Computed values

crystal, symmetry, case, observed, functional, remark, result
Sc2O3, P-3m1, "(0001) surface, 22.2 Å film", -, DFT (PBE), -, electron affinity 3.18 eV
NbSiC2, P63mc, "Sc_Nb defect, 1 in every 8 substituted", -, DFT (PBE), -, substitution energy -0.75 eV
CoPtSi4, R-3m, "Ga substituting for Pt, 14.3% Ga", -, r²SCAN+rVV10, -, density of states within about 0.4 eV of the Fermi level 0.202 states/eV per atom
Na2CaOF2, P4/mmm, -, -, DFT (PBE), -, lattice constant a 4.715 Å; lattice constant c 4.606 Å
WSn3S8, R-3m, -, -, MACE-MPA-0 (machine-learned potential), -, formation energy -0.39 eV/atom
Mo3ReS8, Pmm2, "neutral V_S defect (site 3 of 4), 24-atom supercell, elemental reference states", -, PET-OMat-S (machine-learned potential), doubtful: it includes the strain energy of another functional's geometry, formation energy 2.60 eV
Cu2Ni3Sn2, C2/m, "(001) surface, 9.7 Å film", -, DFT (PBE), -, surface energy 1.05 J/m2
Lu3ScAu4Sn4, P-43m, -, -, DFT (PBE), -, shear modulus (Hill average) 41.81 GPa; Young's modulus (Hill average) 107.9 GPa; highest zone-centre vibration of the computed cell 200.7 cm⁻¹; energy of mixing from ScAuSn and LuAuSn in the F-43m structure 2.014 meV/atom; Poisson's ratio (Hill average) 0.290; longitudinal speed of sound in a polycrystal 3.673 km/s
SnC (tin carbide), P3m1, "(11-20) face, film 7.2 angstroms in thickness", -, DFT-LDA, -, work function 4.54 eV
NaAlI4 (sodium tetraiodoaluminate), Pnma, -, -, r2SCAN meta-GGA, -, formation energy -1.20 eV/atom
Ta2AsP(100) surface, Imm2, film 8.4 angstroms in thickness, -, DFT (PBE), -, work function 4.82 eV
θ-Al2Cu(101) surface, I4/mcm, film 5.7 angstroms in thickness, -, PBE+D4, -, density of states within about 0.2 eV of the Fermi level 0.327 states/eV per atom
NdAu2Si2, I4/mmm, -, volume = 18.63 Å³/atom (diffraction), DFT (PBEsol), not the ground state, volume 18.5 Å³/atom
HgGeSb2Te5, P3m1, "neutral O_i defect, 36-atom supercell", -, rev-vdW-DF2, -, largest shift of a host atom 0.450 Å
WMoO6, P4cc, "Ta substituting for Mo, 1 in 4", -, DFT (PBEsol), -, lattice constant c 7.942 Å; mean distance from the doped site to its 5 nearest neighbours 1.922 Å
trigonal GST-147, -, "Bi_Sb defect (site 1 of 2), 1 in every 16 substituted", -, DFT-LDA, doubtful: it includes the strain energy of another functional's geometry, substitution energy -0.18 eV
AlCu, R-3m, "neutral Cu_Al defect, 32-site supercell, μ_Al at the Al-rich limit", -, MACE-MPA-0 (machine-learned potential), -, formation energy 0.12 eV
YTaO4, I-4m2, "neutral O vacancy (next to 1 Ta and 2 Y), 30-atom cell", -, r2SCAN meta-GGA, -, mean outward shift of the defect site's first shell of neighbours -0.036 Å; largest shift of a host atom 0.096 Å
HgTaO3, Pm-3m, "neutral V_O defect, 40-atom supercell, elemental reference states", -, vdW-DF2, doubtful: it includes the strain energy of another functional's geometry, formation energy 4.38 eV
SnGe4STe4, Cm, "neutral V_Te defect (site 4 of 4), 30-atom supercell", -, r2SCAN meta-GGA, -, mean outward shift of the defect site's first shell of neighbours -0.219 Å; largest shift of a host atom 0.518 Å
AgInSn(11-20) surface, P3m1, film 5.0 angstroms in thickness, -, DFT-LDA, -, theoretical band gap 0.00 eV
Mg2Zn, -, "thin film exposing the (001) face, with a thickness of about 14 Å", -, DFT-LDA, -, work function 3.56 eV
α-Zr, P63/mmc, "(11-20) surface, 11.1 Å film", -, DFT-LDA, -, density of states within about 0.2 eV of the Fermi level 1.163 states/eV per atom
bcc gold(111) surface, -, film 13.1 angstroms in thickness, Au (Fm-3m): mean surface energy = 1.35 J/m² (solid-vapor interface), WC, doubtful: it includes the strain energy of another functional's geometry, surface energy 1.17 J/m2